DFT results

We ran DFT (LDA) on Sn2Sb2Te5 (space group P-3m1, no. 164) and found that its heat of formation is -0.18 eV atom⁻¹. When the Ca-Hf-Zr-Ir compound Ca2Hf3ZrIr4 (space group C222, no. 21) is calculated with r²SCAN+SOC, the mean atomic volume is 22.0 A^3/atom. When magnesium aluminum gallium selenide (Mg3AlGaSe6) (space group R3m, no. 160) is calculated with DFT-PBEsol, the single-crystal elastic constant C33 is 92.24 GPa, the single-crystal elastic constant C44 is 10.14 GPa, the ν_VRH is 0.374, the polycrystalline longitudinal sound velocity is 4.203 km/s, the polycrystalline transverse sound velocity is 1.885 km/s and the Debye temperature from elastic constants is 219.0 K. When ScSH (space group P-6m2) is calculated with DFT (LDA), the mean atomic volume is 11.6 A^3/atom. When NiCuAl (space group Imma) is calculated with EAM (force field) (remark: doubtful: it relaxed to a cell whose proportions differ from the given one's by over 8%), the Voigt–Reuss–Hill shear modulus is 29.24 GPa, the E_VRH is 78.81 GPa, the ν_VRH is 0.348, the polycrystalline longitudinal sound velocity is 4.553 km/s, the polycrystalline transverse sound velocity is 2.201 km/s and the Debye temperature from elastic constants is 307.9 K. We ran SevenNet-0 (machine-learned potential) on Sc4P3Se (space group I4/mmm, no. 139) and found that its Voigt–Reuss–Hill shear modulus is 47.28 GPa, its E_VRH is 120.2 GPa, its single-crystal elastic constant C11 is 185.7 GPa, its single-crystal elastic constant C12 is 37.16 GPa, its single-crystal elastic constant C13 is 37.34 GPa and its single-crystal elastic constant C33 is 192.2 GPa. When AlB2-type CrB2 (+2.25% biaxial strain in the (11-20) plane, other dimensions held) is calculated with r²SCAN+SOC, the DOS near E_F (about ±0.2 eV) is 0.366 states/eV per atom, the maximum local spin moment is 2.283 μB and the maximum absolute site-resolved orbital moment m_orb is 0.011 μB. As measured, unstrained CrB2 (hexagonal C32 (AlB2-type), P6/mmm) has an ordered moment of 0.5 μB (single crystal, for Cr, neutron scattering). We ran PET-OMAD-S+D3(BJ) (machine-learned potential) on CdSiN2 (space group I-42d) (remark: without LO-TO splitting) and found that its highest-frequency Γ mode without LO–TO splitting is 900 cm-1. We ran PBEsol+SOC on the Ir-Pt-Al compound IrPtAl2 (space group Fm-3m, no. 225) and found that its DOS near E_F (about ±0.2 eV) is 0.620 states/eV per atom. When chalcopyrite SnCdSb2 is calculated with PET-OMAD-S (machine-learned potential), the Voigt–Reuss–Hill shear modulus is 21.19 GPa, the E_VRH is 54.92 GPa, the single-crystal elastic constant C11 is 64.24 GPa, the single-crystal elastic constant C12 is 36.06 GPa, the single-crystal elastic constant C13 is 35.23 GPa and the single-crystal elastic constant C33 is 61.73 GPa. When Cd2Zn4S3Se3 (space group P3m1) (-0.5% biaxial strain in the (10-10) plane) is calculated with Stillinger-Weber (force field) (remark: without LO-TO splitting), the highest-frequency Γ mode without LO–TO splitting is 435 cm-1. We ran DFT-PBEsol on Rb2GeClBr3 (space group Immm, no. 71) and found that its mean atomic volume is 34.0 A^3/atom. We ran DFT-PBEsol on CsAg2Cl3 (space group Immm) and found that its lowest zone-centre optic mode frequency (negative when imaginary) is 28.86 cm-1. We ran hybrid DFT (HSE06) on the Ca-Ru-Zn compound Ca2RuZn3 (space group R-3m, no. 166) and found that its lowest zone-centre optic mode frequency (negative when imaginary) is 102.9 cm-1. When Ni2LuB2C (space group I4/mmm, no. 139) (+0.5% uniaxial strain along [001]) is calculated with DFT-PBEsol, the calculated band gap E_g is 0.00 eV. In experiments on unstrained Ni2LuB2C (I4/mmm), the band gap is 0 eV (a metal, no gap). We ran PET-OMat-S (machine-learned potential) on yttrium copper telluride (Y2Cu2Te) (space group P-6m2, no. 187) and found that its mean atomic volume is 23.3 A^3/atom.